Simulation summary

cubic CaAg (#221) by DFT-PBEsol => V/N 24.1 A^3/atom; vs lab value: CaAg (Cmcm): volume 27.05 Å³/atom (diffraction)
tetragonal CdZnSi2As4 (#82) by vdW-DF3-opt2 => V/N 23.1 A^3/atom
orthorhombic Ba3Ni2RuIr3As6 (#22) by DFT-PBEsol => V/N 20.4 A^3/atom
ZnN6 (C2) by DFT-r2SCAN => V/N 13.9 A^3/atom
Pb8Se5STe2 (F222) by DFT-r2SCAN => V/N 30.5 A^3/atom
tetragonal Ni5Ga2Sb (#139) by DFT-r2SCAN => V/N 12.3 A^3/atom
orthorhombic chromia (#71) by DFT-r2SCAN (remark: not the ground state) => V/N 10.4 A^3/atom; vs lab value: Cr2O3 (R-3c): volume 9.64 Å³/atom (diffraction)
rhombohedral BeHgZn2S4 (#160) by MACE-MPA-0 (machine-learned potential) => V/N 20.3 A^3/atom
monoclinic Zr2IrNiGe4 (#6) by DFT-PBEsol => V/N 16.9 A^3/atom
La2PTe (Pmmn) by DFT-PBEsol => V/N 29.6 A^3/atom
orthorhombic V2ZnHg3Ga2 (#69) by DFT-r2SCAN => V/N 16.7 A^3/atom
MnZnCr3AlSe8 (R3m) by DFT-r2SCAN => V/N 21.3 A^3/atom
orthorhombic La4Ti2Zn2Bi3AsO4 (#42) by SevenNet-l3i5 (machine-learned potential) => V/N 22.0 A^3/atom
orthorhombic Ta4CdC2P (#38) by DFT-r2SCAN => V/N 14.6 A^3/atom
Cs2Rb2OBr2 (I4/mmm) by DFT-PBEsol => V/N 37.9 A^3/atom
tetragonal Zr2PdAl2 (#127) by SevenNet-l3i5 (machine-learned potential) => V/N 18.9 A^3/atom
YNi2In (P63/mmc) by DFT-PBEsol => V/N 17.1 A^3/atom
tetragonal Na2PdH4 (#139) by MACE-MPA-0 (machine-learned potential) => V/N 13.6 A^3/atom
tetragonal Ti3Mo2Co (#123) by DFT-PBEsol => V/N 14.4 A^3/atom
monoclinic ZnHgV2O7 (#5) by PET-OMAD-S (machine-learned potential) => V/N 13.1 A^3/atom
hexagonal NpPd3 (#194) by MACE-MPA-0 (machine-learned potential) => V/N 17.9 A^3/atom; vs lab value: NpPd3 (Pm-3m): volume 17.17 Å³/atom (diffraction)
RuCuAl2 (Fm-3m) by MACE-MPA-0 (machine-learned potential) => V/N 13.1 A^3/atom
rhombohedral Cu3AgGe4P4S4 (#160) by DFT-PBEsol => V/N 19.1 A^3/atom
rhombohedral In6Al7 (#166) by DFT-PBEsol => V/N 20.8 A^3/atom